Calculated properties

1. NaTaS3 (space group Pnma): r2SCAN meta-GGA average volume per atom 20 Å³/atom
2. Te2O3F2 (space group P-1): r2SCAN+D4 average volume per atom 14 Å³/atom
3. ScNiSn (space group Pnma): GGA-PBEsol average volume per atom 18 Å³/atom [expt.: volume = 18.03 Å³/atom (diffraction)]
4. BeP2O6 (space group P4_32_12): r2SCAN meta-GGA average volume per atom 12 Å³/atom [expt.: BeP2O6 (P21/c): volume = 11.51 Å³/atom (diffraction)]
5. MgAg2In (space group Fm-3m): r2SCAN meta-GGA average volume per atom 19 Å³/atom
6. PbP (space group Pmma): r2SCAN meta-GGA average volume per atom 30 Å³/atom
7. LaThO2(IO4) (space group Pc): r2SCAN+D4 average volume per atom 15 Å³/atom
8. rhombohedral YOCl: r2SCAN+rVV10 average volume per atom 19 Å³/atom [expt.: YOCl (P4/nmm): volume = 16.75 Å³/atom (diffraction)]